According to GGA-PBEsol, CoPdSe2 (R-3m) (-2.4% isotropic strain within the (0001) plane) has an electronic DOS in a window of about ±0.2 eV centered on the Fermi energy of 0.796 states/eV per atom, an avg. Fermi velocity v_F of 2.659 10⁵ m/s, a strain energy E_s of 6.924 meV/atom and a mean in-plane normal stress in the tension-positive convention of -2.849 GPa. At the LAK level, Mo shows an electronic DOS in a window of about ±0.2 eV centered on the Fermi energy of 0.528 states/eV per atom, an avg. Fermi velocity v_F of 8.496 10⁵ m/s, a polarization-averaged intraband plasma energy of 8.472 eV and a direction-averaged ρλ of 6.514 10⁻¹⁶ Ω m². When it is measured, the plasma energy is 7.5 eV. When Mo (Im-3m) is measured, the product of resistivity and mean free path is 6.2 10⁻¹⁶ Ω m² (film, 295 K, by Fuchs' model, Fuchs-Sondheimer fit of resistivity against thickness).